Q: What does DFT-r2SCAN give for Sc4Pt3Sn in R-3m?
A: The average volume per atom is 18.8 Å³ per atom.

Task: estimate the DFT-r2SCAN result for CuCrHfS4 in Cm.
Answer: average volume per atom 19.5 Å³ per atom

Q: What does DFT-r2SCAN give for Ag5AuF2 in I4/mmm?
A: The average volume per atom is 15.2 Å³ per atom.

Task: estimate the r2SCAN+rVV10 result for C16H22N2O5 in P1.
Answer: average volume per atom 8.4 Å³ per atom
As measured, C16H22N2O5 (P1) has a volume of 9.39 Å³/atom (293 K, diffraction).

Task: estimate the DFT-r2SCAN result for Na2ThUN4 in P2/m.
Answer: average volume per atom 15.7 Å³ per atom

Q: What does DFT-r2SCAN give for PrSi2P6 in Cmc21?
A: The average volume per atom is 20.7 Å³ per atom.

Q: What does r2SCAN+U+rVV10 give for RbLiFeBr4 in I-4?
A: The average volume per atom is 34.2 Å³ per atom.

Q: What does r2SCAN+rVV10 give for Ba4PdPtCl2 in P2/m?
A: The average volume per atom is 33.8 Å³ per atom.

Task: estimate the DFT-r2SCAN result for La8Co3Ni2 in C2/m.
Answer: average volume per atom 28.6 Å³ per atom

Task: estimate the r2SCAN+rVV10 result for C10H11N3OS in P-1.
Answer: average volume per atom 9.7 Å³ per atom

Q: What does DFT-r2SCAN give for Fe2Rh3Cu in P-3m1?
A: The average volume per atom is 13.2 Å³ per atom.

Q: What does DFT-r2SCAN give for LaCuAg2 in C2/c?
A: The average volume per atom is 20.9 Å³ per atom.